PET-OMat-S (machine-learned potential) run on rhombohedral PbGeCSi in R3m, (11-20) face, 3.9 Å film finished: surface energy γ = 0.75 J m⁻²
DFT (PBEsol) run on orthorhombic MgSiO3 in Ibam finished: electron effective mass m* = 0.49 m_e
DFT (PBE) run on cubic ZnIn2S4 finished: lattice parameter along the a axis = 10.74 angstrom; vs measured: a = 10.59 Å (diffraction)
DFT (PBEsol) run on trigonal GaVC2 in P3m1 finished: frequency of the lowest Γ-point optical mode (negative values denote imaginary frequencies) = 65.21 cm⁻¹
DFT (PBEsol) run on trigonal Y3Al2InN6 in P31m, oxygen atom occupying a nitrogen lattice site (O_N) (next to 1 In and 3 Y), 16.7% O finished: lattice parameter along the a axis = 6.201 angstrom, cell parameter along the c axis = 5.324 angstrom, avg. dopant–NN distance (4 neighbors) = 2.193 angstrom, per-atom volume change ΔV/V0 = -0.091 %
DFT (PBE) run on tetragonal ordered W0.5Mo0.5GeSi in P4mm, gallium atom occupying a germanium lattice site (Ga_Ge) (next to 1 Mo, 5 Si and 4 W), 12.5% Ga finished: electronic density of states near the Fermi level (within about 0.4 eV) = 0.208 states/eV per atom
TPSS run on tetragonal NiIn2 in I4/mcm, platinum atom occupying a nickel lattice site (Pt_Ni), 1 in 8 finished: electronic density of states near the Fermi level (within about 0.4 eV) = 0.472 states/eV per atom
PBE+D3 run on monoclinic SnGe2N4 in P21/m, (0 1 0) face, 4.8 Å film finished: E_vac − E_CBM = 5.93 eV
DFT-LDA run on orthorhombic LaYO2I2 in Imma (remark: doubtful) finished: electron effective mass m* = 0.67 m_e
DFT (PBEsol) run on rhombohedral ordered MgSn0.5Ge0.5O3 in R3 (remark: doubtful: it includes the strain energy of another functional's geometry) finished: enthalpy of formation = -2.16 eV/atom
DFT (PBE) run on 2H-Ge, (10-10) face, 13.8 Å film, hydrogen-capped finished: E_vac − E_CBM = 3.21 eV
optB88-vdW run on 2H-TaS2, 2D sheet, 2 layers finished: electronic density of states near the Fermi level (within about 0.2 eV) = 0.766 states/eV per atom
DFT (PBE) run on rhombohedral AgAl in R-3m, (11-20) face, 5.8 Å film (remark: doubtful: it includes the strain energy of another functional's geometry) finished: surface energy γ = 0.79 J m⁻²
DFT (PBE) run on orthorhombic NbWMoC3 in Amm2, (0 1 0) face, 8.9 Å film finished: surface energy γ = 3.03 J m⁻²
DFT (PBEsol) run on orthorhombic MnZnF2Cl2 in Cmmm, (1 0 0) face, 13.6 Å film finished: net magnetization = 0.83 μB/atom
DFT (PBE) run on TiMo3CN in Imm2, (010) surface, 4.2 Å film finished: workfunction = 3.67 eV